Calculated properties

| Compound | Symmetry | Theory | Remark | Highest-frequency Γ mode without LO–TO splitting [1/cm] | measured |
|---|---|---|---|---|---|
| infinite-layer SrCuO2 | P4/mmm, #123 | PBEsol+U | without LO-TO splitting | 515 | SrCuO2 (Cmcm): highest zone-centre phonon = 580 cm⁻¹ (single crystal, polarized far-infrared reflectivity fit) |
| La-Sn compound LaSn | Cmcm, #63 | r2SCAN meta-GGA | without LO-TO splitting | 142 | - |
| calcium titanium oxide (CaTi2O5) | Cmcm, #63 | r2SCAN meta-GGA | without LO-TO splitting | 972 | - |
| K2YF5 | Pnma | r2SCAN meta-GGA | without LO-TO splitting | 447 | - |
| Cd5(BO3)3Cl | Cm | r2SCAN meta-GGA | without LO-TO splitting | 1329 | - |
| TlH2PO3 (thallium(I) dihydrogen phosphite) | Pna21, #33 | r2SCAN meta-GGA | without LO-TO splitting | 2820 | - |
| nickel gallium vanadium selenide (NiGaV3Se8) | R3m, #160 | r2SCAN meta-GGA | without LO-TO splitting | 336 | - |
| rubidium terbium zinc telluride (RbTbZnTe3) | Cmcm, #63 | r²SCAN+rVV10 | without LO-TO splitting | 188 | - |
| double perovskite Ba2SmSbO6 | - | r2SCAN meta-GGA | has imaginary modes; without LO-TO splitting | 764 | - |
| Sr2OSe | P4/nmm, #129 | r²SCAN+rVV10 | without LO-TO splitting | 433 | - |
| CdI2-type hafnium(IV) sulfide | - | r²SCAN+rVV10 | without LO-TO splitting | 335 | highest zone-centre phonon = 336 cm⁻¹ (single crystal, Raman scattering) |
| CuAl5Se8 | C2 | r2SCAN meta-GGA | without LO-TO splitting | 405 | - |
| heterosite iron(III) phosphate | - | r²SCAN+U | without LO-TO splitting | 1228 | - |
| praseodymium thulium sulfide (PrTm3S6) | P21/m, #11 | r2SCAN meta-GGA | without LO-TO splitting | 348 | - |
| NbOF3 (niobium oxide trifluoride) | P212121, #19 | r2SCAN meta-GGA | without LO-TO splitting | 985 | - |
| CaY2Si2S8 | Cc, #9 | r2SCAN meta-GGA | without LO-TO splitting | 566 | - |